When the $\mathrm{Sc_{Ca}}$ defect in CaCuF$_5$ (#15) (1 in 4) is calculated with r2SCAN (remark: not the ground state), the cell length a is 8.820 Å, the cell length b is 6.292 Å, the cell parameter along the c axis is 7.521 Å, the average bond length at the dopant site (7 nearest neighbors) is 2.108 Å and the relative change in mean atomic volume is -2.349 %.

When the $\mathrm{P_{O}}$ defect in Fr$_4$OCl$_2$ (#139) (1 in 5) is calculated with r2SCAN, the cell length a is 6.050 Å, the cell parameter along the c axis is 18.16 Å, the average bond length at the dopant site (6 nearest neighbors) is 3.369 Å and the relative change in mean atomic volume is 7.971 %.

We ran HSE06 on Rb2NiBr5 (I4mm) and found that its cell length a is 7.614 Å, its cell parameter along the c axis is 9.879 Å, its theoretical density is 3.648 g/cm³, its average distance from each atom to its closest neighbor is 2.705 Å and its shortest interatomic distance is 2.381 Å.

We ran r2SCAN on Y$_8$BTe$_4$S$_3$ (#166) and found that its cell length a is 8.122 Å and its cell parameter along the c axis is 20.95 Å.

We ran PBEsol on the $\mathrm{Zn_{Ni}}$ defect in NiAl$_2$O$_4$ (nickel aluminum oxide) (#141) (1 in 4) and found that its cell length a is 5.708 Å, its cell parameter along the c axis is 8.079 Å, its average bond length at the dopant site (4 nearest neighbors) is 1.945 Å and its relative change in mean atomic volume is 0.224 %.

We ran r2SCAN on Cs$_2$SrCdAs$_2$ (#115) and found that its cell length a is 5.018 Å, its cell parameter along the c axis is 8.592 Å, its theoretical density is 4.725 g/cm³, its average distance from each atom to its closest neighbor is 3.278 Å and its average nearest-neighbor distance around Sr (CN = 4) is 2.998 Å.

We ran HSE06 on K$_2$NiF$_4$ (potassium tetrafluoronickelate) (#139) (remark: not the ground state) and found that its cell length a is 4.039 Å, its cell parameter along the c axis is 13.13 Å, its theoretical density is 3.300 g/cm³, its average distance from each atom to its closest neighbor is 2.194 Å and its shortest interatomic distance is 2.008 Å. As measured, it has a = 3.994, c = 13.04 Å (K2NiF4 type, 80 K).

We ran HSE06 on zircon-type bismuth orthovanadate and found that its cell length a is 7.310 Å, its cell parameter along the c axis is 6.410 Å, its theoretical density is 6.281 g/cm³, its average distance from each atom to its closest neighbor is 1.817 Å and its shortest interatomic distance is 1.701 Å. Experiment gives it a = 7.303 Å (dreyerite, zircon type, single crystal, X-ray diffraction) and a density of 6.25 g/cm³ (dreyerite, X-ray).

When Li substituting for Ga in InGaZnO4 (R3m) (1 in 7) is calculated with r2SCAN, the cell length a is 3.322 Å, the cell parameter along the c axis is 25.49 Å, the average bond length at the dopant site (5 nearest neighbors) is 2.048 Å and the relative change in mean atomic volume is -0.345 %.

We ran r²SCAN+rVV10 on ordered PtSSe$_{0.75}$Te$_{0.25}$ (#156) and found that its cell length a is 3.674 Å and its cell parameter along the c axis is 20.97 Å.

We ran r2SCAN on Ru$_2$O$_5$ (#12) and found that its cell length a is 9.425 Å, its cell length b is 3.852 Å and its cell parameter along the c axis is 5.990 Å.

We ran HSE06 on Y$_2$Se$_3$ (yttrium sesquiselenide) (#70) and found that its cell length a is 8.240 Å, its cell length b is 11.52 Å, its cell parameter along the c axis is 24.48 Å, its theoretical density is 4.740 g/cm³, its average distance from each atom to its closest neighbor is 2.846 Å and its shortest interatomic distance is 2.840 Å. Measurements on Y2Se3 (Fddd) find a density of 5.13 g/cm³.

We ran PBEsol on SrYAu$_2$Zn$_2$ (#12) and found that its cell length a is 7.806 Å, its cell length b is 4.522 Å, its cell parameter along the c axis is 7.549 Å, its theoretical density is 8.741 g/cm³, its average distance from each atom to its closest neighbor is 2.809 Å and its average nearest-neighbor distance around Y (CN = 12) is 3.053 Å.

When the $\mathrm{Sb_{Se}}$ defect in ordered Cd$_{0.25}$Hg$_{0.75}$Se$_{0.25}$Te$_{0.75}$ (#160) (1 in 4) is calculated with r2SCAN, the cell length a is 9.173 Å, the cell parameter along the c axis is 11.23 Å, the average bond length at the dopant site (4 nearest neighbors) is 2.736 Å and the relative change in mean atomic volume is 0.733 %.

When Ag$_4$CdGe$_2$S$_7$ (#9) is calculated with HSE06, the cell length a is 17.62 Å, the cell length b is 6.899 Å, the cell parameter along the c axis is 10.62 Å and the conventional-cell β is 93.61 deg. In the lab, it shows a = 17.436, b = 6.833, c = 10.535 Å (on the paper's own axes).

We ran r2SCAN on Sr substituting for Sc in CaScCuS3 (Cmcm) (1 in 6) and found that its cell length a is 3.774 Å, its cell length b is 12.56 Å, its cell parameter along the c axis is 9.993 Å, its average bond length at the dopant site (6 nearest neighbors) is 2.856 Å and its relative change in mean atomic volume is 3.963 %.

When PbSn4Te5 (I4/m) is calculated with r2SCAN, the cell length a is 10.13 Å, the cell parameter along the c axis is 6.405 Å, the theoretical density is 6.671 g/cm³, the average distance from each atom to its closest neighbor is 3.176 Å and the average nearest-neighbor distance around Sn (CN = 6) is 3.195 Å.

When Au substituting for Ti in anti-CdI2-type Ti2O (P-3m1) (5.56% Au) is calculated with r2SCAN, the cell length a is 2.958 Å, the cell parameter along the c axis is 4.873 Å, the average bond length at the dopant site (3 nearest neighbors) is 2.587 Å and the relative change in mean atomic volume is 1.692 %.

We ran r2SCAN on Ba4TeSeI2 (Cmmm) and found that its cell length a is 9.752 Å, its cell length b is 13.79 Å, its cell parameter along the c axis is 4.865 Å, its theoretical density is 5.127 g/cm³, its average distance from each atom to its closest neighbor is 3.398 Å and its average nearest-neighbor distance around Se (CN = 6) is 3.352 Å.

When P substituting for O (next to 6 La) in La3CdO4 (Pm-3m) (12.5% P) is calculated with r2SCAN, the cell length a is 5.262 Å, the average bond length at the dopant site (6 nearest neighbors) is 2.712 Å and the relative change in mean atomic volume is 8.270 %.

When the $\mathrm{Zr_{W}}$ defect in MnP-type tungsten phosphide (#62) (1 in 16) is calculated with r2SCAN, the cell length a is 5.768 Å, the cell length b is 3.293 Å, the cell parameter along the c axis is 6.232 Å, the average bond length at the dopant site (6 nearest neighbors) is 2.588 Å and the relative change in mean atomic volume is 1.779 %.

We ran r2SCAN on ScIrCoSn (#216) and found that its cell length a is 6.352 Å, its theoretical density is 10.75 g/cm³, its average distance from each atom to its closest neighbor is 2.750 Å and its shortest interatomic distance is 2.750 Å.

When YHf$_2$Rh$_3$ (#123) is calculated with r2SCAN, the cell length a is 3.243 Å, the cell parameter along the c axis is 10.44 Å, the theoretical density is 11.41 g/cm³, the average distance from each atom to its closest neighbor is 2.802 Å and the shortest interatomic distance is 2.718 Å.

We ran r2SCAN on CuFeCoGe2 (P2/c) and found that its cell length a is 3.872 Å, its cell length b is 6.607 Å and its cell parameter along the c axis is 4.903 Å.

We ran r2SCAN on Fe$_2$Ga (#11) and found that its cell length a is 3.131 Å, its cell length b is 4.030 Å, its cell parameter along the c axis is 6.143 Å, its theoretical density is 8.038 g/cm³, its average distance from each atom to its closest neighbor is 2.507 Å and its average nearest-neighbor distance around Fe (CN = 10) is 2.564 Å.

When Mn substituting for Fe in FeRh3Al2 (P4/mmm) (1 in 4) is calculated with r2SCAN, the cell length a is 2.985 Å, the cell parameter along the c axis is 8.976 Å, the average bond length at the dopant site (8 nearest neighbors) is 2.619 Å and the relative change in mean atomic volume is 0.472 %.

When the $\mathrm{Sb_{Mg}}$ defect in orthorhombic magnesium silicon nitride (#33) (6.25% Sb) is calculated with HSE06, the cell length a is 5.287 Å, the cell length b is 6.498 Å, the cell parameter along the c axis is 5.016 Å, the average bond length at the dopant site (4 nearest neighbors) is 2.384 Å and the relative change in mean atomic volume is 1.903 %.

We ran r2SCAN on As substituting for S (site 1 of 5) in a sheet of TiMo2S5Se (1 in 15) and found that its cell length a is 3.257 Å, its cell length b is 16.99 Å, its distance between the outermost atomic planes is 3.359 Å, its average bond length at the dopant site (3 nearest neighbors) is 2.551 Å and its relative change in area per atom is 0.200 %.

When In$_2$GaP$_3$ (#115) is calculated with r2SCAN, the cell length a is 4.059 Å, the cell parameter along the c axis is 17.36 Å, the theoretical density is 4.555 g/cm³, the average distance from each atom to its closest neighbor is 2.471 Å and the average nearest-neighbor distance around P (CN = 4) is 2.494 Å.

We ran r2SCAN on the $\mathrm{O_{S}}$ defect in WC-type hafnium monosulfide (1 in 18) and found that its cell length a is 3.375 Å, its cell parameter along the c axis is 3.418 Å, its average bond length at the dopant site (6 nearest neighbors) is 2.510 Å and its relative change in mean atomic volume is -1.546 %.

When Zr$_4$Zn$_3$Al (#123) is calculated with r2SCAN, the cell length a is 3.124 Å and the cell parameter along the c axis is 15.21 Å.

We ran r2SCAN on SrPt$_3$Si$_2$ (#191) and found that its cell length a is 5.714 Å and its cell parameter along the c axis is 3.738 Å.